{"formula": "L12 Co3Pt", "xc": "r2SCAN", "ρ_calc [g/cc]": 12.65, "energy above the convex hull of competing phases [meV/atom]": 33, "atomization energy per atom [eV atom⁻¹]": 5.05, "electronic density of states at the Fermi level N(EF) [per eV per atom]": 0.61}
{"formula": "KAl(BO3)F", "sg": "P321", "xc": "r2SCAN", "modulus of rigidity [GPa]": 26, "modulus of elasticity in tension [GPa]": 64}
{"formula": "K2SnAs2S6", "sg": "P-3", "xc": "HSE06", "calculated band gap Eg [eV]": 1.83, "measured": "optical gap 1.89 eV (at an unstated temperature, by diffuse reflectance, on a powder)"}
{"formula": "TiS2", "sg": "Pnnm", "xc": "PBE", "ρ_calc [g/cc]": 3.23, "atomization energy per atom [eV atom⁻¹]": 4.99, "electronic density of states at the Fermi level N(EF) [per eV per atom]": 0.05, "measured": "TiS2 (CdI2 type, P-3m1): cohesive energy 326.2 kcal/mol; TiS2 (P-3m1): density 3.22 g/cm³ (approximate)"}
{"formula": "Cs2GeO3", "sg": "Cmc21", "xc": "PBE", "ρ_calc [g/cc]": 4.54, "energy above the convex hull of competing phases [meV/atom]": 38, "atomization energy per atom [eV atom⁻¹]": 4.09}
{"formula": "LiMn2Cl4", "sg": "P-3m1", "xc": "r2SCAN+U+rVV10", "ρ_calc [g/cc]": 2.81, "energy above the convex hull of competing phases [meV/atom]": 102}
{"formula": "SCl4", "sg": "P21/m", "xc": "r2SCAN+D4", "calculated band gap Eg [eV]": 2.81}
{"formula": "Nb6Si2O11", "sg": "P-3m1", "xc": "r2SCAN", "ρ_calc [g/cc]": 6.05, "atomization energy per atom [eV atom⁻¹]": 6.73}
{"formula": "TaSCl", "sg": "R3m", "xc": "HSE06", "calculated band gap Eg [eV]": 1.30}
{"formula": "NaMg2PBr2", "sg": "R-3m", "xc": "r2SCAN+rVV10", "cell volume per atom [Å³/atom]": 25.1}
{"formula": "Li2BeO2", "sg": "I-42d", "xc": "HSE06", "calculated direct gap Eg^dir [eV]": 7.48}
{"formula": "CuNb2BS2", "sg": "P3m1", "xc": "PBE", "enthalpy of formation [eV atom⁻¹]": -0.76}